Computed values

| formula | space group | system | method | remark | electron affinity [eV] | lab value |
|---|---|---|---|---|---|---|
| HfO4Zr | Pmmn | (010) slab, d_slab = 8.9 Å | PBE | - | 2.0 | - |
| BiSbSeTe2 | R3m | freestanding sheet, number of layers: 1 | revPBE+D3(BJ) | doubtful | 4.3 | - |
| Ge4SeTe3 | - | freestanding sheet | r2SCAN | - | 3.3 | - |
| GeTe | - | slab cut parallel to the (11-20) plane, ~8 Å thick, outermost Ge replaced by Cd | r²SCAN+rVV10 | - | 4.3 | - |
| vacancy-ordered double perovskite Cs2TeCl6 | Fm-3m | (111) surface, 12.5 Å film | PBE | - | 3.3 | - |
| HfO4Sn | P21/c | (010) slab, d_slab = 7.2 Å | PBE | - | 5.3 | - |
| CdHgMgTe3 | Imm2 | (010) slab, d_slab = 6.9 Å | HSE06@PBE | - | 3.6 | - |
| gamma-GaSe | - | freestanding sheet, number of layers: 1 | WC | - | 3.7 | GaSe (phase not stated): electron affinity 3.35 eV |
| BiSbSe2Te | - | freestanding sheet | PBE | doubtful | 5.1 | - |
| Al5GaN6 | P31m | (10-10) surface, 9.4 Å film | PBE+D3 | - | 3.0 | - |
| AsGa2InSb2 | P3m1 | (11-20) slab, d_slab = 6.6 Å | r²SCAN+D4 | - | 4.5 | - |
| BiNaS2 | R-3m | (11-20) slab, d_slab = 6.0 Å | LDA | - | 4.3 | - |
| beta-N4Si3 | - | (0001) slab, d_slab = 4.4 Å | r2SCAN | - | 4.4 | N4Si3 (amorphous): electron affinity 2 eV |
| GeO4Si | Cmmm | (010) slab, d_slab = 12.3 Å | LDA | - | 5.7 | - |
| Janus SSeSn | P3m1 | freestanding sheet, N = 4 layers | revTPSS | doubtful | 5.1 | - |
| Ge5STe4 | Cm | (010) slab, d_slab = 8.1 Å | PBEsol | - | 4.0 | - |
| AlAs3Ga2 | Cmc21 | (010) slab, d_slab = 10.4 Å | HSE06@PBE | - | 3.5 | - |
| AgGaSeTe | Cc | (010) slab, d_slab = 12.9 Å | PBEsol | - | 4.2 | - |
| ferroelectric LiO3Ta | - | (11-20) slab, d_slab = 10.4 Å | PBEsol | - | 3.3 | - |
| Mg2N6Si3Zn | Cm | (010) slab, d_slab = 13.8 Å | PBE | - | 3.3 | - |
| CdMgS4Zn2 | R3m | (11-20) slab, d_slab = 7.8 Å | PBEsol | - | 3.7 | - |
| N2OSi2 | Cmc21 | (010) slab, d_slab = 8.3 Å | vdW-DF-cx | - | 3.7 | - |
| GeSi5 | I-4m2 | (100) slab, 5.8-Å-thick slab passivated with hydrogen | PBEsol | - | 3.4 | - |
| alpha-GeSe | - | freestanding sheet, N = 2 layers | LDA | - | 3.7 | GeSe (Pnma): electron affinity 4.27 eV (ionisation energy less the band gap) |